DFT results

| Crystal | Symmetry | Functional | Remark | Volume per atom [A^3/atom] | observed |
|---|---|---|---|---|---|
| trigonal TlCsI2 | P-3m1, no. 164 | PET-OMAD-S (machine-learned potential) | - | 47.3 | - |
| trigonal MoWSe2S2 | P3m1, no. 156 | GFN1-xTB (tight binding) | - | 18.1 | - |
| rhombohedral Y2ScLaO6 | R3, no. 146 | SevenNet-0 (machine-learned potential) | - | 14.9 | - |
| rhombohedral Sc2Li2TeSe3 | R3m, no. 160 | revPBE | - | 29.7 | - |
| rhombohedral AlInO3 | R32, no. 155 | MACE-MPA-0 (machine-learned potential) | - | 10.8 | - |
| rhombohedral SnMg2SiO6 | R3, no. 146 | PBE | - | 10.3 | - |
| LuCl3 | C2/m | PBE+D3(BJ) | - | 28.8 | - |
| orthorhombic GeSi3O8 | Pmmm, no. 47 | AM05 | - | 8.3 | - |
| rhombohedral CdZn3TeSe3 | R3m, no. 160 | Stillinger-Weber (force field) | - | 25.4 | - |
| Ag3In2BiO6 | C2/m | PBEsol | - | 15.7 | - |
| luzonite Ga3AlAs4 | - | PBEsol | - | 22.7 | - |
| cubic Al12PtCu3 | Im-3m, no. 229 | PET-OMat-S (machine-learned potential) | - | 15.0 | - |
| tetragonal IrLaSi3 | I4mm, no. 107 | PBEsol | - | 17.8 | volume = 17.99 Å³/atom (diffraction) |
| hexagonal Fe3Mo | P6_3/mmc, no. 194 | EAM (force field) | - | 12.6 | - |
| tetragonal Ni3CoTa8 | P422, no. 89 | PBE | - | 15.7 | - |
| monoclinic Al6P2SbAs3 | Cm, no. 8 | PET-OMAD-S (machine-learned potential) | - | 22.9 | - |
| trigonal AlInPAs | P3m1, no. 156 | SevenNet-0 (machine-learned potential) | - | 24.8 | - |
| BaNi2P2 | I4/mmm | vdW-DF-C09 | - | 17.8 | - |
| tetragonal AlBN2 | P-4m2, no. 115 | rSCAN | - | 8.0 | - |
| orthorhombic In3AsSb2 | Imm2, no. 44 | PET-MAD-S 1.6 (machine-learned potential) | - | 32.6 | - |
| orthorhombic CuRbBr3 | Pbcn, no. 60 | PBEsol | not the ground state | 28.5 | - |
| TaNbN2 | P31m | PBE | - | 11.5 | - |
| cubic TiZrBa2O6 | Fm-3m, no. 225 | PBEsol | - | 13.6 | - |
| Li3NbTe4 | P-43m | PBEsol | - | 34.7 | - |
| Ga2Al4As2PSb3 | Pm | r²SCAN+D3(BJ) | - | 25.2 | - |
| Ta5NbB4 | P4/m | PET-OMat-S (machine-learned potential) | - | 12.8 | - |
| orthorhombic Hf3Ge4Si2 | C222, no. 21 | PET-OMat-S (machine-learned potential) | - | 17.4 | - |
| zinc-blende mercury(II) selenide | F-43m, no. 216 | PET-OMat-S+D3(BJ) (machine-learned potential) | - | 29.5 | volume = 28.07 Å³/atom (diffraction) |
| In5GaAs6 | Cm | PET-OMat-S+D3(BJ) (machine-learned potential) | - | 27.6 | - |
| In2SeS | P-3m1 | PET-OMat-S+D3(BJ) (machine-learned potential) | - | 27.9 | - |
| wurtzite MgS | P63mc | PET-OMat-S (machine-learned potential) | - | 23.1 | MgS (Fm-3m): volume = 17.61 Å³/atom (diffraction) |
| monoclinic Zn4Mg3LiCa2Ba2 | Pm, no. 6 | SevenNet-0 (machine-learned potential) | - | 26.8 | - |